First-principles data

LDA gives a (010)-oriented surface of zirconium titanium silicide ZrTiSi2 (P21/m) (7.4 Å slab) a WF of 3.97 eV.
r2SCAN gives MoWO4Cl4 (Pm) a computed band gap Eg of 2.20 eV.
PBEsol predicts that tungsten monophosphide (WP) (I41md) has a lattice parameter a of 3.209 Å and a c lattice constant of 11.11 Å.
PBE predicts that a (110)-oriented surface of zinc-blende aluminium arsenide (6.1 Å slab) has a γ_surf of 0.76 J m-2.
PET-MAD-S 1.6 (machine-learned potential) predicts that Ge6SnSi (Pm) has a ΔH_mix relative to Ge3Si (Pmn21) and Ge3Sn (Pmn21) of 23.95 meV/atom.
PET-OMat-S (machine-learned potential) predicts that an Al-on-In substitution in lithium indium titanium oxide LiInTi2O6 (R3) (1 in every 4 substituted) has a substitutional energy of -3.07 eV.
LDA predicts that an atomically thin sheet of manganese thiophosphate (MnPS3) (C2/m) (2L) (remark: not the ground state) has a WF of 5.34 eV. In the lab, MnPS3 (layered MPS3 structure, C2/m) shows a work function of 5.45 eV (few layers, 13 layers, (001) face, ARPES secondary electron cutoff).
r2SCAN gives a sheet of Hf3Se5S a valence band maximum below the vacuum level of 6.01 eV.
rev-vdW-DF2 gives an atomically thin sheet of ZnPS3 (C2/m) (2L) a valence band maximum below the vacuum level of 5.95 eV.
PBE gives fluorite-type nickel disilicide a lattice parameter a of 5.444 Å, a crystal density of 4.729 g/cm3, a ⟨dNN⟩ of 2.357 Å and a shortest interatomic distance of 2.357 Å. Experimentally, it has a = 5.406 Å (cubic Fm-3m, diffraction) and a density of 4.83 g/cm³.
PBEsol predicts that C54 TiSi2 (Fddd) has an E_f of -0.66 eV/atom. As measured, it has a formation enthalpy of -170 kJ/mol (give or take 0.029, by high-temperature calorimetry).
PBEsol predicts that the (001) surface of monoclinic ZrO2 (P21/c) (10.6 Å film) (remark: doubtful: it includes the strain energy of another functional's geometry) has a γ_surf of 1.84 J m-2. When ZrO2 (monoclinic, P21/c) is measured, the mean surface energy is 1.9 J/m² (surface enthalpy, derived from calorimetric data).